Lattice constant c: calculated and measured

### LiC6 (P6/mmm)
| source | value | notes |
|---|---|---|
| r2SCAN meta-GGA | 3.655 Å | calculated |
| DFT (PBE) | 3.735 Å | calculated |
| DFT (PBEsol) | 3.649 Å | calculated |
| measured | 3.7 Å | in situ neutron powder diffraction |
| measured | 3.706 Å | first-stage graphite intercalate |
| measured | 3.71 Å | stage-1 |
| measured | 3.737 Å | stage 1 |

### Rb3As (P63/mmc)
| source | value | notes |
|---|---|---|
| DFT (PBEsol) | 10.64 Å | calculated |
| r2SCAN meta-GGA | 10.74 Å | calculated |
| measured | 10.73 Å | powder, X-ray diffraction |

### K2NiF4-type Cs2AgF4 (I4/mmm)
| source | value | notes |
|---|---|---|
| DFT (PBE) | 14.81 Å | calculated |
| r2SCAN meta-GGA | 14.62 Å | calculated |
| measured | 14.192 Å | K2NiF4 type |
| measured | 14.213 Å | 295 K, neutron powder diffraction |

### LaCo2B2 (I4/mmm)
| source | value | notes |
|---|---|---|
| DFT (PBEsol) | 10.13 Å | calculated |
| r2SCAN meta-GGA | 10.26 Å | calculated |
| DFT (PBE) | 10.25 Å | calculated |
| measured | 10.2 Å | ThCr2Si2 type, polycrystal, powder X-ray diffraction |
| measured | 10.225 Å | 298 K |

### K2PtH4 (P42/mnm)
| source | value | notes |
|---|---|---|
| HSE06 hybrid DFT | 8.21 Å | calculated |
| measured | 8.085 Å | diffraction |

### RuI3 (P63/mcm)
| source | value | notes |
|---|---|---|
| r2SCAN+rVV10 | 6.145 Å | calculated |
| r2SCAN+D3(BJ) | 6.156 Å | calculated |
| measured | 6.231 Å | hexagonal |

### HoTlSe2 (R-3m)
| source | value | notes |
|---|---|---|
| DFT (PBEsol) | 22.45 Å | calculated |
| measured | 23.16 Å | α-NaFeO2 type |

### Na2PtH4 (I4/mmm)
| source | value | notes |
|---|---|---|
| DFT (PBE) | 6.726 Å | calculated |
| DFT (PBEsol) | 6.646 Å | calculated |
| measured | 6.8 Å | diffraction |
| measured | 6.788 Å | powder diffraction |